ThHfSe4 (space group P2/m) was studied in hybrid DFT (HSE06), where its calculated smallest direct band-gap energy E<sub>g</sub>,dir equals 1.95 eV.

Within r2SCANh, CuPt-type In<sub>0.5</sub>Ga<sub>0.5</sub>P is found to have a calculated smallest direct band-gap energy E<sub>g</sub>,dir of 1.60 eV, a volumetric mass density of 4.48 g/cm³ and a formation energy with respect to competing phases of 43 meV/atom. Measurements on it find a band gap of 1.8 eV (CuPt-ordered, 298 K, spontaneously ordered sample, approximate value).

Within hybrid DFT (HSE06), Co<sub>2</sub>LiBO<sub>4</sub> (space group I-42m) is found to have a calculated smallest direct band-gap energy E<sub>g</sub>,dir of 4.59 eV.

Within hybrid DFT (HSE06), IrSbTe (space group Pca2<sub>1</sub>) is found to have a calculated smallest direct band-gap energy E<sub>g</sub>,dir of 1.38 eV.

Within r2SCAN+U, FeMoO4 (ferrous molybdate) (space group I41md) is found to have a calculated smallest direct band-gap energy E<sub>g</sub>,dir of 0.48 eV.

HgNaCsCl<sub>4</sub> (space group I-4) was studied in HSEsol, where its calculated smallest direct band-gap energy E<sub>g</sub>,dir equals 4.61 eV, its volumetric mass density equals 3.44 g/cm³ and its formation energy with respect to competing phases equals 37 meV/atom.

NaAgF3 (space group Cc) was studied in hybrid DFT (HSE06), where its calculated smallest direct band-gap energy E<sub>g</sub>,dir equals 2.54 eV and its volumetric mass density equals 4.18 g/cm³.

AgCaLiC<sub>4</sub> (space group Cm) was studied in hybrid DFT (HSE06), where its calculated smallest direct band-gap energy E<sub>g</sub>,dir equals 3.56 eV.

BiTl<sub>2</sub>Cs<sub>2</sub> (space group Cmce) was studied in DFT (PBE), where its calculated smallest direct band-gap energy E<sub>g</sub>,dir equals 0.82 eV.

Within r2SCAN+rVV10, Li<sub>2</sub>MnO<sub>6</sub>H<sub>6</sub> (space group P1) is found to have a calculated smallest direct band-gap energy E<sub>g</sub>,dir of 3.37 eV.

AlSrSiN<sub>3</sub> (space group P2<sub>1</sub>) was studied in hybrid DFT (HSE06), where its calculated smallest direct band-gap energy E<sub>g</sub>,dir equals 4.75 eV.

Within hybrid DFT (HSE06), LiPO<sub>3</sub> (space group P-1) is found to have a calculated smallest direct band-gap energy E<sub>g</sub>,dir of 7.76 eV, a volumetric mass density of 2.52 g/cm³ and a formation energy with respect to competing phases of 17 meV/atom. In the lab, LiPO3 (monoclinic, P2/c) shows a density of 2.461 g/cm³.

Within hybrid DFT (HSE06), Hg<sub>2</sub>P<sub>2</sub>Se<sub>5</sub>S (space group Cc) is found to have a calculated smallest direct band-gap energy E<sub>g</sub>,dir of 2.00 eV.

YLuLi2O4 (space group P21/m, #11) was studied in hybrid DFT (HSE06), where its calculated smallest direct band-gap energy E<sub>g</sub>,dir equals 6.28 eV, its volumetric mass density equals 5.90 g/cm³ and its formation energy with respect to competing phases equals 1 meV/atom.

AlCsO<sub>2</sub> (space group Fd-3m) was studied in DFT (r2SCAN), where its calculated smallest direct band-gap energy E<sub>g</sub>,dir equals 5.37 eV.

Within hybrid DFT (HSE06), Tl2Al4Te9 (space group P-1) is found to have a calculated smallest direct band-gap energy E<sub>g</sub>,dir of 1.60 eV.

Tl<sub>4</sub>RbF<sub>5</sub> (space group R3) was studied in PBE0, where its calculated smallest direct band-gap energy E<sub>g</sub>,dir equals 5.35 eV and its volumetric mass density equals 5.50 g/cm³.

Within hybrid DFT (HSE06), Bi<sub>2</sub>SrTe<sub>4</sub> (space group R-3m) is found to have a calculated smallest direct band-gap energy E<sub>g</sub>,dir of 1.31 eV.

Within hybrid DFT (HSE06), CdPbI2Br2 (space group C2/m, #12) is found to have a calculated smallest direct band-gap energy E<sub>g</sub>,dir of 3.69 eV.

SbP<sub>6</sub>Cl<sub>3</sub> (space group P31m) was studied in hybrid DFT (HSE06), where its calculated smallest direct band-gap energy E<sub>g</sub>,dir equals 2.03 eV.

Within r2SCANh, ZnLiNaS<sub>2</sub> (space group P3m1) is found to have a calculated smallest direct band-gap energy E<sub>g</sub>,dir of 3.12 eV, a volumetric mass density of 2.91 g/cm³ and a formation energy with respect to competing phases of -14 meV/atom. When ZnLiNaS2 (P-3m1) is measured, the density is 2.885 g/cm³ (calculated from X-ray cell). When ZnLiNaS2 (alloy, P-3m1) is measured, the band gap is 3.41 eV (UV-Vis transmission).

rhombohedral YOF (space group R-3m) was studied in HSE06+D3, where its calculated smallest direct band-gap energy E<sub>g</sub>,dir equals 6.69 eV, its volumetric mass density equals 5.36 g/cm³ and its formation energy with respect to competing phases equals -29 meV/atom. Experiment gives it a band gap of 7.2 eV (powder) and a density of 5.23 g/cm³ (rhombohedral, powder, X-ray density, X-ray diffraction).

ScKRb<sub>2</sub>As<sub>2</sub>O<sub>6</sub> (space group P-3m1) was studied in hybrid DFT (HSE06), where its calculated smallest direct band-gap energy E<sub>g</sub>,dir equals 4.62 eV.

SnLiTeI (space group P3m1) was studied in hybrid DFT (HSE06), where its calculated smallest direct band-gap energy E<sub>g</sub>,dir equals 0.78 eV.